DFT results

- thorium ditelluride (No. 62): r2SCAN+D4 volume 32 Å³ per atom
- SrHf20Se12 (P21/m): DFT (r2SCAN) shear modulus 57 GPa, Young's modulus 144 GPa
- monoclinic CuO (C2/c), (101) surface: r2SCAN+U+rVV10 surface energy 1.6 J/m²
- YbIrGa (Pnma): DFT (r2SCAN) net moment 0.0 μB per atom
- calcite-type chromium borate: r2SCAN+U (remark: the magnetic order is undecided) net moment 0.6 μB per atom
- Hf2WC3 (Immm): DFT (r2SCAN) density 13.75 g/cm³, energy above competing phases 102 meV/atom, cohesive energy 7.94 eV/atom, states at Fermi level 0.28 per eV per atom
- W12Po2Se11S11 (Cm): r2SCAN+D4 bulk modulus 50 GPa
- VAsO4 (No. 2): DFT (r2SCAN) net moment 0.0 μB per atom
- Nb3O4(PO4)2F (P21/c): hybrid DFT (HSE06) theoretical least direct gap 3.94 eV, theoretical band gap with spin-orbit coupling 3.94 eV
- In7AgY8O24 (No. 2): r2SCANh theoretical band gap with spin-orbit coupling 1.57 eV, density 6.44 g/cm³, energy above competing phases 88 meV/atom
- radium chloride (No. 62): r2SCAN+rVV10 bulk modulus 34 GPa
- Th4Ge3Bi (No. 47), (001) surface: DFT (r2SCAN) adsorption energy of whole NH3 in r2SCAN -1.06 eV
- MoNiP (P-62m): DFT (r2SCAN) bulk modulus 257 GPa
- ordered Mg0.25Cd0.75O (No. 31): hybrid DFT (HSE06) theoretical band gap 1.9 eV
- Co3ZrMgCaNaSi3 (No. 129): phonons alone in PBEsol, at 300 K mean free path of electrons at 300 K 7.0 nm
- La3GeC (No. 221): r2SCAN+rVV10 net moment 0.0 μB per atom
- Sc4GeAs2Te4 (No. 10): r2SCAN+rVV10 shear modulus 35 GPa, Young's modulus 86 GPa
- ordered GeTe0.5Se0.5 (No. 160): DFT (r2SCAN) volume 27 Å³ per atom
- alpha-molybdenum disilicide (No. 139), (110) surface, slab: large: RPBE adsorption energy of H by RPBE -0.04 eV, adsorption energy of N by RPBE -0.82 eV, adsorption energy of H less that of N by RPBE 0.78 eV
- TiSiAs (P4/nmm): DFT (r2SCAN) bulk modulus 134 GPa
- BeZn3S4 (No. 121): HSEsol energy of formation -1.0 eV per atom
- Al5BeIr8Cs2Ge2 (No. 139): r2SCAN+rVV10 energy of formation -0.7 eV per atom
- CoTh (No. 166): r2SCAN+rVV10 volume 22 Å³ per atom [measured: CoTh (Cmcm): volume 21.16 Å³/atom (diffraction)]
- IrZr24O47 (No. 1): DFT (r2SCAN) density 6.07 g/cm³, energy above competing phases 71 meV/atom, cohesive energy 7.46 eV/atom
- GeSi2O6 (C2), (001) surface: r2SCAN+rVV10 semilocal electron affinity 3.35 eV, semilocal ionisation energy 8.86 eV
- Cd3Hg7CuGdTe4Se8 (No. 1), (1-10) surface: r2SCAN+rVV10 surface energy 0.3 J/m²
- MgLaBaAsO6 (No. 216): DFT (r2SCAN) net moment 0.0 μB per atom
- Sn2Ca3As2Se2 (No. 166): r2SCAN+rVV10 energy of formation -1.4 eV per atom
- Ti3Hf3C2N3 (No. 8): DFT (r2SCAN) volume 12 Å³ per atom
- Co3Mn2Ge (No. 164): DFT (r2SCAN) bulk modulus 208 GPa
- ZrHS (P4/nmm): DFT (r2SCAN) density 4.78 g/cm³, cohesive energy 4.83 eV/atom, states at Fermi level 0.627 per eV per atom
- fluorite-type copper dialuminide, neutral Cu-site vacancy: DFT (r2SCAN) energy of a vacancy of the most electronegative element 1.70 eV, change of the net moment by a vacancy 0.00 μB